{"compound": "La3CuGeSe7", "space_group": "P63", "method": "r2SCAN+D3(BJ)", "volume [Å³ per atom]": 25, "lab value": "volume = 25.46 Å³/atom (diffraction)"}
{"compound": "Mg2Hg4Se5S", "space_group": "Cm", "system": "-0.75% biaxial strain in the (100) plane", "method": "ωB97X", "calculated band gap [eV]": 5.4}
{"compound": "CdSnS", "space_group": "P21/m", "method": "PET-OMat-S (machine-learned potential)", "remark": "doubtful: the cells may differ in a second way, such as a distortion that only some of them made, so their differences needn't come from the stated change", "volume [Å³ per atom]": 27}
{"compound": "ordered In0.5Al0.5Sb", "space_group": "R3m", "method": "LDA", "volume [Å³ per atom]": 31}
{"compound": "Li4BaAs2", "space_group": "R-3m", "method": "WC", "calculated Eg^dir [eV]": 1.171}
{"compound": "Pt3Ni2In", "space_group": "P4/mmm", "method": "PBEsol", "volume [Å³ per atom]": 14}
{"compound": "CaAg5", "space_group": "P6/mmm", "method": "MS-B86bl", "enthalpy of formation [eV per atom]": -0.2}
{"compound": "LaAlSe2", "space_group": "Pm", "method": "BEEF-vdW", "volume [Å³ per atom]": 25}